Computed values

r²SCAN gives Ti2Sn (P63/mmc) a density of 6.52 g cm⁻³, an energy relative to competing phases of 14 meV/atom and a cohesive energy E_c of 4.58 eV atom⁻¹.

HSE gives LiNOTh (R-3m) a calculated min. direct gap of 4.43 eV.

r²SCAN gives the strontium tungsten oxide Sr2WO5 (P2_1/m) a V/N of 17 Å3/atom.

HSE gives rhombohedral perovskite AlBiO3 a calculated energy gap of 4.2 eV.

r2SCAN+rVV10 gives the barium tin telluride Ba2SnTe3 (Imm2) an E_form of -1.5 eV atom⁻¹.

GGA-PBE predicts that ammonium fluoride (NH4F) (P6_3mc) has a V/N of 10 Å3/atom. When it is measured, the volume is 10.17 Å³/atom (diffraction).

r²SCAN predicts that the Yb-Hg-Sn compound YbHgSn (P6_3mc) has an E_form of -0.6 eV atom⁻¹.

r2SCAN+rVV10 gives the cesium barium bromide Cs3BaBr5 (C2/c) a density of 3.95 g cm⁻³, an energy relative to competing phases of 63 meV/atom and a cohesive energy E_c of 3.48 eV atom⁻¹.

r2SCAN+U+rVV10 gives Cl8Fe3O2Tl3 (Fmm2) a density of 4.47 g cm⁻³ and an energy relative to competing phases of 69 meV/atom.

DD-r2SCANH with spin-orbit coupling gives Cl4K4STl2 (P4/mnc) a calculated energy gap of 3.0 eV.

r²SCAN predicts that the calcium copper oxide CaCu3O4 (P4/mmm) has a magnetic moment per atom of 0.0 μ_B/atom.

r²SCAN predicts that the Ti-Ni-Cu compound TiNi2Cu (I4/mmm) has an incompressibility of 195 GPa.